| formula | space group | functional | volume [Å³ per atom] | expt. |
|---|---|---|---|---|
| Nb5Co4Ru2Pt | Imm2 | SevenNet-0 (machine-learned potential) | 14.9 | - |
| ordered ZnS₀.₄Te₀.₆ | I4̄m2, No. 119 | HSE | 25.1 | - |
| ordered PuAs₀.₅P₀.₅ | P4/mmm, No. 123 | SevenNet-0 (machine-learned potential) | 24.2 | - |
| CuS₂C₂O₆F₆ | P1̄, No. 2 | MACE-MPA-0+D3(BJ) (machine-learned potential) | 13.6 | volume 13.02 Å³/atom (diffraction) |
| FeRhS₄ | P2₁/c, No. 14 | r²SCAN | 14.2 | - |
| K₂HfH₄F₂ | Amm2, No. 38 | GGA-PBEsol | 12.5 | - |
| CsTl₂NbTe₄ | I4̄2m, No. 121 | HSE | 41.4 | - |
| CaAg₂In | Fm3̄m, No. 225 | r2SCAN+D3(BJ)-ATM | 21.1 | - |
| Zn₂TiSnO₆ | R3, No. 146 | optPBE-vdW | 11.2 | - |
| Sr₂CuAsO | P2₁/m, No. 11 | HSE | 21.3 | - |
| Mg₂Cd₂Hg₄TeSe₇ | I4mm, No. 107 | GGA-PBEsol | 22.9 | - |
| Pd₇Ag₆ | R3̄m, No. 166 | r²SCAN | 16.7 | - |
| HfZr₂S₆ | P3̄1m, No. 162 | rev-vdW-DF2 | 22.2 | - |
| WPt₂ | Immm, No. 71 | EAM (force field) | 16.1 | - |
| ordered In₂Se₀.₅S₀.₅ | C2/m, No. 12 | PET-OMAD-S (machine-learned potential) | 24.8 | - |
| BeCN2 | I-42d | GGA-PBEsol | 9.3 | - |
| SrCa₃Sn₂O₈ | Amm2, No. 38 | r²SCAN | 14.1 | - |
| LaYAu₈Ag₄ | P4/mmm, No. 123 | r²SCAN | 19.8 | - |
| BaAg2VSe4 | I222 | GGA-PBEsol | 25.3 | - |
| ordered PbS₀.₂₅Se₀.₇₅ | C2/m, No. 12 | r²SCAN | 28.8 | - |
| CdHg₂Zn₂S₅ | R3m, No. 160 | HSE | 23.4 | - |
| LiMgRh₈Zn₂Ga₄ | I4/mmm, No. 139 | PET-OMAD-S (machine-learned potential) | 13.2 | - |
| ZrMo₂Se₄Te₂ | Cm, No. 8 | r2SCAN+D3(BJ) | 23.6 | - |
| Sn₄HgSe₅ | C2/m, No. 12 | GGA-PBEsol | 25.7 | - |
| ordered Mg₀.₅Cd₀.₅B₂ | Pmmm, No. 47 | OFR2 | 10.3 | - |
| FrRbK2Cl4 | P2/m | M06-SX | 36.1 | - |
| ZrSHBr | R3m | SevenNet-l3i5+D3(BJ) (machine-learned potential) | 18.4 | - |
| TiCo4Ni | F-43m | GGA-PBEsol | 11.4 | - |
| La₄MgIn₃ | R3̄m, No. 166 | GGA-PBEsol | 29.7 | - |
| Hf₄InC₂Te | Amm2, No. 38 | r²SCAN | 17.5 | - |
| Ca3Mg5C16 | Fmmm | HSE | 14.5 | - |
| YTaN₂O | Pmc2₁, No. 26 | HSE12+SOC | 12.9 | - |